Simulation summary

revPBE predicts that spinel cadmium chromium selenide has a speed of sound for longitudinal waves of 4.17 km/s, a S-wave velocity V_S of 2.15 km/s and a Θ_D of 248 K. Measurements on it find a Debye temperature of 237 K (polycrystal, calorimetric, low-temperature heat capacity).
vdW-DF3-opt2 gives PtTe (R-3m) a speed of sound for longitudinal waves of 3.01 km/s, a S-wave velocity V_S of 1.55 km/s and a Θ_D of 177 K.
vdW-DF3-opt2 predicts that cubic aluminum arsenide has a speed of sound for longitudinal waves of 5.81 km/s, a S-wave velocity V_S of 3.33 km/s and a Θ_D of 384 K. Experiment gives it a longitudinal speed of sound of 5.7 km/s (approximate, derived from GaAs/AlAs superlattice line frequencies with elastic model, along growth axis, Raman folded acoustic phonons) and a Debye temperature of 417 K (sphalerite).
RPBE gives Eu2O2(SO4) (C2/c) a speed of sound for longitudinal waves of 4.56 km/s, a S-wave velocity V_S of 2.26 km/s and a Θ_D of 317 K. In the lab, it shows a Debye temperature of 360 K (powder, calorimetric, common value for Y, La, Eu compounds, ±50 K).